Computed values

Compound	Symmetry	Case	lab value	Functional	Remark	Result
BaLa3Al8	P3m1	-	-	TM	-	mean atomic volume 22.6 Å³/atom
Co2NiSn2	R3m, #160	-	-	DFT (r2SCAN)	-	N(E) within ~0.2 eV of EF 0.660 states/eV per atom
K3HCl2	P-3m1, #164	-	-	DFT (PBEsol)	-	G_Hill 9.32 GPa; E_Hill 23.46 GPa; elastic constant C11 26.73 GPa; elastic constant C12 10.13 GPa; elastic constant C13 11.47 GPa
HfFe5S6	P-31m	-	-	optPBE-vdW	not the ground state	E_form -0.59 eV atom⁻¹
RhPtGe	F-43m	-	-	hybrid DFT (HSE06)	without LO-TO splitting	top zone-centre optical mode 246 cm-1
Ni2AuAl	P4/mmm, #123	-	-	DFT (r2SCAN)	without LO-TO splitting	top zone-centre optical mode 282 cm-1
SrCaSn2O6	Imm2	on the lattice of SrPbSn2O6	-	TASK	-	calculated bandgap 3.22 eV
W5Ag	Cmmm	-	-	v2-sregTM	-	N(E) within ~0.2 eV of EF 0.846 states/eV per atom
Mg2NiPd	Fm-3m	-	-	vdW-DF-C09	-	N(E) within ~0.2 eV of EF 0.512 states/eV per atom; average vF 5.906 10⁵ m/s
TiNi5Al4	P4/mmm, #123	-	-	hybrid DFT (HSE06)	-	calculated bandgap 0.00 eV
Hf2Nb2CN	Cmmm	on the lattice of Hf2Zr2CN	-	DFT (PBEsol)	-	electron-phonon resistivity at 300 K 45.3 uOhm cm
Sn5Ge4Si3	Cm, #8	-	-	DFT (PBEsol)	-	N(E) within ~0.4 eV of EF 0.188 states/eV per atom; G_Hill 29.61 GPa; E_Hill 75.63 GPa; Poisson's ratio (Hill) 0.277; calculated Vickers hardness (empirical relation) 4.471 GPa; longitudinal sound velocity vl (polycrystalline) 4.371 km s⁻¹
AgBrCl	P21/m, #11	uniaxial strain ε = +1% along [010]	-	vdW-DF-C09	-	calculated bandgap 0.00 eV
RuNiMgGa	F-43m, #216	same cell size and shape as RuNiZnGa	-	HISS	-	calculated bandgap 0.00 eV
Be2HgSSe2	Cmc21, #36	-	-	PBE0	-	calculated bandgap 3.53 eV
BaRuN	P42/mmc, #131	-	-	DFT (PBEsol)	without LO-TO splitting	top zone-centre optical mode 705 cm-1
InSb3Se3Te3	Pm, #6	-	-	DFT (LDA)	doubtful: it includes the strain energy of another functional's geometry	E_form -0.20 eV atom⁻¹
InSn2	Pnnm	on the lattice of AuSn2	-	hybrid DFT (HSE06)	-	calculated bandgap 0.00 eV
InGaSb2Se2	Pm, #6	-	-	DFT (LDA)	-	mean atomic volume 29.9 Å³/atom
Pb4CdTe3Se2	C2/m	-	-	hybrid DFT (HSE06)	doubtful: the cell and its end members may not have kept one structure	excess enthalpy over a mechanical mixture of I4/m Pb4CdTe5 and I4/m Pb4CdSe5 17.44 meV/atom
ScPt2Zn3	P6/mmm, #191	-	-	DFT (PBEsol)	-	ab-plane ρ × λ 12.29 10⁻¹⁶ Ω m²; ρλ along the c-axis 6.578 10⁻¹⁶ Ω m²; Poisson's ratio (Hill) 0.333; longitudinal sound velocity vl (polycrystalline) 4.506 km s⁻¹; polycrystalline shear wave velocity 2.257 km s⁻¹; θD from the mean sound velocity 299.9 K
LiIrTe2	R-3m, #166	-	-	DFT (r2SCAN)	-	calculated bandgap 0.66 eV
TaCr7	I4/mmm, #139	-	-	r2SCAN-L	-	mean atomic volume 12.2 Å³/atom
titanium trisulphide (TiS3)	Cmcm, #63	-	TiS3 (P21/m): volume 18.12 Å³/atom (293 K, diffraction)	rVV10	-	mean atomic volume 19.3 Å³/atom